DFT results

Task: estimate the GGA-PBE result for PbGe2SiO8 [C2].
Answer: average distance from the Pb site to its 4 nearest neighbors 2.102 angstrom

Task: estimate the GGA-PBEsol result for ordered In0.5GaAl0.5O3 [R3] (uniaxial strain ∥ [11-20]: -3%).
Answer: average volume per atom 10.0 Å3/atom

Q: What does r2SCAN meta-GGA give for LaNdFeO4 [I4mm] (remark: doubtful)?
A: The density of states within about 0.2 eV of the Fermi energy is 0.895 states/eV per atom and the spin polarisation in the vicinity of the Fermi level is 70.93 %.

Task: estimate the DFT-LDA result for Sn3HfO8 [Cmmm] (remark: doubtful: it includes the strain energy of another functional's geometry).
Answer: formation enthalpy -2.44 eV/atom

Task: estimate the SevenNet-0 (machine-learned potential) result for TiTa2Nb2N5 [C2/m] (+3% biaxial strain in (010), no Poisson relaxation).
Answer: strain energy 39.78 meV atom⁻¹ and avg. in-plane stress (+ = tension) 18.15 GPa

Q: What does LAK give for Cu3Au-type Ni3Mn (+1% (111) biaxial strain)?
A: The density of states within about 0.2 eV of the Fermi energy is 0.371 states/eV per atom, the mean Fermi velocity ⟨v_F⟩ is 4.935 10⁵ m/s, the spin polarisation in the vicinity of the Fermi level is -30.46 % and the highest spin magnetic moment among all atomic sites is 3.602 μB.
Measurements on unstrained Ni3Mn (Pm-3m) find an ordered moment of 3.18 μB (for Mn, ordered alloy, average Mn moment).

Q: What does r2SCAN meta-GGA give for BaAl4 [I4/mmm]?
A: The average volume per atom is 23.7 Å3/atom.

Task: estimate the PBE+D3(BJ) result for TlGaSeTe [P-3m1].
Answer: density 6.721 g cm⁻³, mean nearest-neighbour (NN) spacing 2.659 angstrom, unit-cell parameter a 4.064 angstrom, c 16.61 angstrom and average distance from the Tl site to its 4 nearest neighbors 2.808 angstrom

Task: estimate the MS2 result for wurtzite CuI (uniaxial strain ∥ [0001]: +2%).
Answer: average volume per atom 27.1 Å3/atom
As measured, unstrained CuI (P63mc) has a volume of 28.51 Å³/atom (diffraction).

Task: estimate the DFT-LDA result for Ge2Sb2Te5 [Cm].
Answer: average volume per atom 29.8 Å3/atom

Q: What does GGA-PBE give for ScN [P63mc] (on the lattice of InN) (remark: without LO-TO splitting)?
A: The ω_max(Γ) is 507 cm⁻¹.
Experiment gives ScN (Fm-3m) a highest zone-centre phonon of 340.7 cm⁻¹ (film, spectroscopic ellipsometry).

Q: What does MACE-MPA-0 (machine-learned potential) give for HfSiC2 [P3m1] (uniaxial strain ∥ [0001]: -2%) (remark: doubtful: it relaxed to a cell whose proportions differ from the given one's by over 8%)?
A: The average volume per atom is 12.9 Å3/atom.

Task: estimate the MACE-MPA-0 (machine-learned potential) result for elpasolite Cs2NaBiF6.
Answer: average volume per atom 20.8 Å3/atom
In experiments on Cs2NaBiF6 (Fm-3m), the volume is 19.40 Å³/atom (diffraction).

Task: estimate the rev-vdW-DF2 result for GeBiSb3Te7 [P3m1] (-0.75% (0001) biaxial strain).
Answer: strain energy 0.796 meV atom⁻¹ and avg. in-plane stress (+ = tension) -0.527 GPa

Task: estimate the GGA-PBE result for HfTeO4 [Cmmm] (remark: without LO-TO splitting).
Answer: ω_max(Γ) 682 cm⁻¹

Q: What does GGA-PBEsol give for ZrN [P63/mmc] (remark: without LO-TO splitting)?
A: The ω_max(Γ) is 645 cm⁻¹.